DFT results

Compound & Space group & System & measured & Functional & Remark & Result \\
\hline
PtPdSi & No. 216 & +1.5% uniaxial strain along [001] & - & r²SCAN & - & density of states within about 0.2 eV of the Fermi energy 0.397 states/eV per atom; mean Fermi velocity ⟨v$_{F}$⟩ 7.307 10⁵ m/s; energy relative to the unstrained structure -2.153 meV per atom; uniaxial normal stress (compression negative) -1.561 GPa \\
Pt$_{2}$Cu$_{3}$ & No. 164 & - & - & WC & doubtful & density of states within about 0.2 eV of the Fermi energy 0.753 states/eV per atom \\
rutile tungsten(IV) oxide & No. 136 & - & - & r²SCAN & - & density of states within about 0.2 eV of the Fermi energy 0.230 states/eV per atom \\
TaMoN2 & P-3m1 & - & - & r²SCAN & - & density of states within about 0.2 eV of the Fermi energy 0.382 states/eV per atom \\
Hf4CN3 & Pm-3m & at 7.5 GPa & - & LDA (VWN) & - & density of states within about 0.2 eV of the Fermi energy 0.256 states/eV per atom \\
ScVB$_{4}$ & No. 47 & - & - & MS2 & - & density of states within about 0.2 eV of the Fermi energy 0.199 states/eV per atom \\
cubic perovskite PbMoO$_{3}$ & No. 221 & at 4 GPa & - & LDA & - & density of states within about 0.2 eV of the Fermi energy 0.391 states/eV per atom \\
monoclinic BaBiO3 & C2/m & +3% biaxial strain in the (100) plane & - & PBEsol & - & density of states within about 0.2 eV of the Fermi energy 0.037 states/eV per atom \\
TiCr$_{3}$N$_{4}$ & No. 221 & - & - & r²SCAN & not the ground state & density of states within about 0.2 eV of the Fermi energy 0.186 states/eV per atom; spin polarisation in the vicinity of the Fermi level -20.98 %; Hill shear modulus 194.2 GPa; Hill Young's modulus E$_{H}$ 471.5 GPa; C$_{11}$ 586.0 GPa; C$_{12}$ 119.2 GPa \\
Ni2CuSn & Amm2 & +2.25% shear strain between [010] and [001] & - & LDA & - & density of states within about 0.2 eV of the Fermi energy 0.623 states/eV per atom \\
Sr$_{2}$RuNbO$_{6}$ & No. 123 & - & - & PW91 & - & density of states within about 0.2 eV of the Fermi energy 0.237 states/eV per atom; spin polarisation in the vicinity of the Fermi level -47.25 %; largest atomic spin magnetic moment 0.879 μ_B \\
TiSi & Cmmm & +1.6% biaxial strain in the (010) plane, other dimensions held & - & AM05 & - & density of states within about 0.2 eV of the Fermi energy 0.541 states/eV per atom; energy relative to the unstrained structure 7.139 meV per atom; direction-averaged in-plane stress σ$_{ip}$ (positive for tension) 5.364 GPa \\
Ga$_{4}$NSb$_{3}$ & No. 215 & - & - & PBEsol & - & density of states within about 0.2 eV of the Fermi energy 0.410 states/eV per atom \\
MnCoPd$_{3}$Ni$_{3}$ & No. 115 & -3% biaxial strain in the (001) plane & - & PBE & - & density of states within about 0.2 eV of the Fermi energy 1.072 states/eV per atom; spin polarisation in the vicinity of the Fermi level -62.97 %; largest atomic spin magnetic moment 3.754 μ_B; energy relative to the unstrained structure 18.17 meV per atom; direction-averaged in-plane stress σ$_{ip}$ (positive for tension) -7.712 GPa \\
L12 Pt$_{3}$Ga & No. 221 & - & - & WC+SOC & - & density of states within about 0.2 eV of the Fermi energy 0.580 states/eV per atom; mean Fermi velocity ⟨v$_{F}$⟩ 3.448 10⁵ m/s \\
CrB-type tungsten monoboride & - & - & melting point 2800 °C (β) & r²SCAN & - & density of states within about 0.2 eV of the Fermi energy 0.371 states/eV per atom; mean Fermi velocity ⟨v$_{F}$⟩ 7.021 10⁵ m/s; melting temperature 2741 K \\
TiPdSi$_{2}$ & No. 26 & +1% biaxial strain in the (100) plane, other dimensions held & - & RPBE & - & density of states within about 0.2 eV of the Fermi energy 0.427 states/eV per atom \\
CuSe (cupric selenide) & No. 131 & - & - & r²SCAN & - & density of states within about 0.2 eV of the Fermi energy 0.348 states/eV per atom; mean Fermi velocity ⟨v$_{F}$⟩ 7.412 10⁵ m/s \\
Pt3In5Al & P3m1 & - & - & PBE & - & density of states within about 0.2 eV of the Fermi energy 0.372 states/eV per atom \\
ZrMoN$_{2}$ & No. 166 & at 5 GPa & - & PBEsol & - & density of states within about 0.2 eV of the Fermi energy 0.515 states/eV per atom; mean Fermi velocity ⟨v$_{F}$⟩ 5.041 10⁵ m/s \\
GaSnAs$_{2}$ & No. 166 & at 7.5 GPa & - & PBEsol & - & density of states within about 0.2 eV of the Fermi energy 0.366 states/eV per atom \\
TiWCP & No. 160 & - & - & rev-vdW-DF2 & - & density of states within about 0.2 eV of the Fermi energy 0.527 states/eV per atom; mean Fermi velocity ⟨v$_{F}$⟩ 3.882 10⁵ m/s \\
GeSi6C & Pm & - & - & RPBE & - & density of states within about 0.2 eV of the Fermi energy 0.084 states/eV per atom \\
Pt (platinum) & - & - & plasma energy 5.15 eV (fcc, optical) & revTPSS & - & density of states within about 0.2 eV of the Fermi energy 1.751 states/eV per atom; mean Fermi velocity ⟨v$_{F}$⟩ 4.366 10⁵ m/s; ħω_p (directional average) 8.865 eV; product of resistivity and electron mean free path, averaged over directions 3.516 10⁻¹⁶ Ω m² \\
BaCoSO & No. 63 & +2.25% uniaxial strain along [010], other dimensions held & unstrained BaCoSO (orthorhombic, BaZnSO type, Cmcm): ordered moment 2.75 μB (for Co, neutron powder diffraction) & PBEsol & - & density of states within about 0.2 eV of the Fermi energy 0.619 states/eV per atom; largest atomic spin magnetic moment 2.240 μ_B; energy relative to the unstrained structure 2.742 meV per atom; uniaxial normal stress (compression negative) 2.253 GPa \\
NbMoS$_{3}$ & No. 11 & +2.25% shear strain between [001] and [010] & - & GFN1-xTB (tight binding) & - & density of states within about 0.2 eV of the Fermi energy 0.408 states/eV per atom; energy relative to the unstrained structure 1.060 meV per atom; τ 0.879 GPa \\
Ga$_{2}$AsBi & No. 115 & - & - & PBEsol & - & density of states within about 0.2 eV of the Fermi energy 0.411 states/eV per atom \\
CoZnTe$_{2}$ & No. 164 & - & - & rSCAN & - & density of states within about 0.2 eV of the Fermi energy 0.716 states/eV per atom; mean Fermi velocity ⟨v$_{F}$⟩ 4.202 10⁵ m/s \\
Zr$_{2}$Ir & No. 140 & -0.5% biaxial strain in the (001) plane & - & LDA & - & density of states within about 0.2 eV of the Fermi energy 1.087 states/eV per atom; energy relative to the unstrained structure 0.925 meV per atom; direction-averaged in-plane stress σ$_{ip}$ (positive for tension) -1.567 GPa \\
nickeline (nickel monoarsenide) & - & - & - & PBE & - & density of states within about 0.2 eV of the Fermi energy 0.604 states/eV per atom; mean Fermi velocity ⟨v$_{F}$⟩ 5.231 10⁵ m/s \\
PVSe4 & P-6m2 & - & - & LDA & - & density of states within about 0.2 eV of the Fermi energy 0.684 states/eV per atom; largest atomic spin magnetic moment 0.000 μ_B \\
HSbTe$_{3}$ & No. 148 & - & - & r²SCAN & - & density of states within about 0.2 eV of the Fermi energy 0.454 states/eV per atom \\